lithium aluminium chloride (LiAlCl4) (space group I-4, no. 82) by r2SCAN -> volume 26.9 Å³/atom [measured: LiAlCl4 (P21/c): volume = 24.63 Å³/atom (diffraction)]
MoFeC (space group Fdd2, no. 43) by r2SCAN -> volume 11.4 Å³/atom